Simulation summary

## BaYLiSe₃ (Cmcm)
DFT-PBEsol results
me*: 0.44 m0

## CeAu6Si2 (P4/mmm)
DFT-HSE06 results
calculated band gap Eg: 0.0 eV

## NiMn2NbO6 (P1)
DFT-HSE06 results
atomic volume: 11 Å³/atom

## MgCd6S7 (R3m), +1.5% biaxial strain in the (0001) plane, other dimensions held
DFT-PBEsol results
me*: 0.13 m0

## cesium monoantimonide (P2₁/c)
revTPSS results
remark: doubtful: it includes the strain energy of another functional's geometry
E_f: -0.5 eV/atom

## TiMoGe (Pnma), under 7.5 GPa
DFT-HSE06 results
calculated band gap Eg: 0.0 eV

## FeIr₄Mg₃ (P4/mmm)
MACE-MPA-0 (machine-learned potential) results
remark: without LO-TO splitting
highest phonon wavenumber at q = 0 (without LO–TO splitting): 350 cm^-1

## Rb₂KHg₃Sb₂ (R3̄m)
DFT-PBEsol results
E_f: -0.1 eV/atom

## CdBe₄S₃Te₂ (Imm2)
SCAN results
me*: 0.63 m0

## CrMo₂O₈ (P3̄m1)
r2SCAN+SOC results
net magnetic moment μ: 0.2 Bohr magnetons per atom

## HgBe₇S₆Se₂ (P3m1)
DFT-r2SCAN results
calculated density: 3.897 g cm⁻³
average distance from each atom to its closest neighbor: 2.143 angstrom
a: 3.563 angstrom
unit cell dimension c: 23.79 angstrom
⟨d⟩ from the Be site to its 4 NNs: 2.165 angstrom

## Cs₂AgIrCl₆ (Fm3̄m)
r2SCAN0 results
calculated minimum direct band gap: 3.261 eV

## C₄H₈N₃O₄As (P1), under 2 GPa
DSH results
calculated band gap Eg: 6.2 eV

## CH₃Cl (Cmc2₁), under 3 GPa
r2SCAN0 results
calculated minimum direct band gap: 8.519 eV

## Sc₂Ru₄GaSn (P4/mmm)
PET-MAD-S 1.6 (machine-learned potential) results
G_VRH: 71.99 GPa
VRH Young's modulus: 188.2 GPa
elastic tensor component C11: 259.5 GPa
elastic tensor component C12: 108.0 GPa
elastic tensor component C13: 116.7 GPa
elastic tensor component C33: 264.4 GPa

## ordered Ge₀.₅Sn₀.₅S₀.₅Te₀.₅ (P4/mmm), under 2 GPa
DFT (LDA) results
atomic volume: 24 Å³/atom

## GaCdBi₂ (Fm3̄m)
DFT-HSE06 results
remark: doubtful
DOS near EF (about ±0.2 eV): 0.414 states/eV per atom
mean Fermi speed: 10.72 10⁵ m/s

## Fe₂CoNiB₄ (Amm2), -1% (010) biaxial strain
DFT-PBEsol results
DOS near EF (about ±0.2 eV): 0.367 states/eV per atom
spin polarization near the Fermi level: -13.17 %
max. atomic spin moment ms: 0.750 μ_B
strain energy: 2.376 meV/atom
mean in-plane stress σ∥ (positive = tensile): -5.064 GPa

## Y₄Al₃N₇ (R3m)
DFT-HSE06 results
calculated density: 5.378 g cm⁻³
average distance from each atom to its closest neighbor: 2.252 angstrom
a: 3.230 angstrom
unit cell dimension c: 54.81 angstrom
⟨d⟩ from the Y site to its 6 NNs: 2.358 angstrom

## nitrogen (P6₃/mmc)
PET-OMat-S+D3(BJ) (machine-learned potential) results
atomic volume: 22 Å³/atom

## Eu₂Zn₆Ge₃ (P6̄2m)
PBE+U results
net magnetic moment μ: 1.3 Bohr magnetons per atom

## HfPt₂S₂Se₄ (P3m1), -2.4% (0001) biaxial strain
HSE06+D3 results
calculated band gap Eg: 1.0 eV

## Pb2ZnWO6 (Fm-3m)
AM05 results
remark: doubtful
mh* (harmonic average over directions): 0.724 m0

## V₅C₃P₂ (R3̄m)
DFT-r2SCAN results
E_f: -0.7 eV/atom

## Pb2SnZnTe4 (Pm)
DFT-PBEsol results
onset energy of strong light absorption (abs. coeff. 10/μm): 1.424 eV
R(589 nm): 49.11 %
refractive index at 589 nm: 4.254
optical constant k at λ = 589 nm: 2.416
refractive index at 193 nm: 1.044
optical constant k at λ = 193 nm: 1.935

## zinc tin arsenide (Ama2)
DFT-r2SCAN results
relative energy E_rel (reference: I4̄2d ordering): 21.48 meV/atom

## NpSn₃ (P4/mmm), +0.5% (100) biaxial strain
MACE-MPA-0 (machine-learned potential) results
atomic volume: 26 Å³/atom
expt.: unstrained NpSn3 (Pm-3m): volume 24.77 Å³/atom (diffraction)

## Rb₃VTe₄ (I4̄3m)
vdW-DF3-opt2 results
mh* (harmonic average over directions): 0.691 m0

## SrZn2O3 (Immm)
vdW-DF-cx results
remark: without LO-TO splitting
highest phonon wavenumber at q = 0 (without LO–TO splitting): 582 cm^-1

## Sn₃Bi₂Se₆ (P3̄1m)
MACE-MPA-0 (machine-learned potential) results
elastic tensor component C44: 19.47 GPa
Poisson's ratio (Voigt–Reuss–Hill average): 0.309
longitudinal acoustic velocity (polycrystalline average): 3.024 km s⁻¹
vt (polycrystal): 1.589 km s⁻¹
Debye temperature from elastic constants: 170.0 K

## BiTe (Fm-3m)
DFT-r2SCAN results
atomic volume: 34 Å³/atom
expt.: volume 33.85 Å³/atom (diffraction)

## TiPt₂Al (Fm3̄m)
DFT-PBEsol results
remark: without LO-TO splitting
highest phonon wavenumber at q = 0 (without LO–TO splitting): 269 cm^-1